α-quartz-type GaAsO₄ / r2SCANh, Reuss's bound, as under hydrostatic pressure / bulk modulus B 36 GPa
rock-salt TmTe, 4f electrons not frozen in the core / PBEsol+U / bulk modulus B 41 GPa; vs measured: bulk modulus = 46 GPa
Fe2 Mg1 O4 [#74] / AM05 / bulk modulus B 158 GPa; vs measured: Fe2 Mg1 O4 (alloy, Fd-3m): bulk modulus = 176.3 GPa (ultrasonics at 300 MPa)
delafossite PdCrO₂ / BEEF-vdW / bulk modulus B 157 GPa
cubic Laves phase HfV₂ / HSEsol / bulk modulus B 131 GPa; vs measured: bulk modulus = 117 GPa (sound velocity)
rock-salt LaS [#225] / PET-MAD, Reuss's bound at 300 K, on a structure that the potential relaxed and DFT didn't / bulk modulus B 85 GPa; vs measured: bulk modulus = 89 GPa
monoclinic Cu₂GeS₃ / rVV10 / bulk modulus B 71 GPa
CsCl-type LaAg / DFT-LDA / bulk modulus B 65 GPa; vs measured: bulk modulus = 48.9 GPa (270 K, from measured elastic constants)
PbBrF [P4/nmm] / optB88-vdW, Reuss's bound, as under hydrostatic pressure / bulk modulus B 42 GPa
YAl2 [Fd-3m] / PBEsol, Reuss's bound at 300 K, on the crystal relaxed again in that / bulk modulus B 81 GPa; vs measured: bulk modulus = 80 GPa
Ni3 Sn4 [#12] / HSEsol / bulk modulus B 126 GPa
B6 Y1 [#221] / DFT-LDA / bulk modulus B 186 GPa; vs measured: bulk modulus = 165.9 GPa (cubic CaB6-type, 300 K, synchrotron X-ray diffraction in diamond anvil cell)
zinc-blende CdSe / LAK / bulk modulus B 49 GPa; vs measured: CdSe (P63mc): bulk modulus = 53 GPa
C54 TiSi2 [Fddd] / vdW-DF2 / bulk modulus B 109 GPa; vs measured: bulk modulus = 148.9 GPa (single crystal, Hill average of Nakamura's measured elastic constants)
AlB2-type ZrB₂ [#191] / PBE0 / bulk modulus B 254 GPa; vs measured: bulk modulus = 218 GPa
B6 Ca1 [#221] / r2SCAN+D3 / bulk modulus B 158 GPa; vs measured: bulk modulus = 170 GPa (powder, synchrotron XRD in a diamond anvil cell at room temperature)
Ca4LaO(BO3)3 [Cm] / MS2 / bulk modulus B 100 GPa
Bi12SiO20 [I23] / optB86b-vdW / bulk modulus B 64 GPa; vs measured: bulk modulus = 63 GPa (powder, synchrotron X-ray diffraction under pressure)
rhombohedral Sb [R-3m] / DFT (r2SCAN) / bulk modulus B 34 GPa; vs measured: bulk modulus = 40.4 GPa (trigonal, single crystal, 295 K, Reuss value from single-crystal elastic constants)
zinc-blende HgSe [F-43m] / SCAN / bulk modulus B 52 GPa; vs measured: bulk modulus = 51.6 GPa (zinc blende, high-pressure elastic constant measurement)
Ta₄AlC₃ MAX phase / r2SCAN+rVV10 / bulk modulus B 252 GPa; vs measured: bulk modulus = 261 GPa (powder, anvil cell compression)
hematite (Fe₂O₃) / PBE+D3 / bulk modulus B 175 GPa; vs measured: bulk modulus = 222 GPa (haematite, 298 K, isothermal, K' fixed at 4.53, X-ray diffraction)
gupeiite (Fe₃Si) / revTPSS / bulk modulus B 240 GPa
H-phase Ti₂CS / revTPSS / bulk modulus B 188 GPa; vs measured: bulk modulus = 191 GPa (powder, 298 K, high-pressure XRD)
wurtzite AlN [P63mc] / HSE06+D3 / bulk modulus B 221 GPa; vs measured: bulk modulus = 202 GPa (wurtzite)
calcite (CaCO₃) / PBE+D3 / bulk modulus B 79 GPa; vs measured: bulk modulus = 76.8 GPa (calcite, isotropic polycrystal average)
PbFCl-type BaClF / vdW-DF3-opt2 / bulk modulus B 48 GPa; vs measured: bulk modulus = 45 GPa (powder, high-pressure X-ray diffraction)
zinc-blende CuCl [#216] / vdW-DF2 / bulk modulus B 40 GPa; vs measured: bulk modulus = 38.1 GPa (powder, high-pressure neutron diffraction)
α-Al2O3 [R-3c] / PET-OMat, Reuss's bound at 300 K, on a structure that the potential relaxed and DFT didn't / bulk modulus B 221 GPa; vs measured: bulk modulus = 254 GPa (corundum, adiabatic)
Ti₂GeC MAX phase / DFT (PBEsol) / bulk modulus B 169 GPa; vs measured: bulk modulus = 211 GPa (MAX phase)
wulfenite (PbMoO₄) [#88] / BEEF-vdW / bulk modulus B 60 GPa; vs measured: bulk modulus = 72.29 GPa (298 K, adiabatic, Hill average from single-crystal elastic constants, ultrasonic pulse)
S1 Sm1 [#225] / PET-OMat, Reuss's bound at 300 K, on a structure that the potential relaxed and DFT didn't / bulk modulus B 85 GPa; vs measured: bulk modulus = 47 GPa (cubic)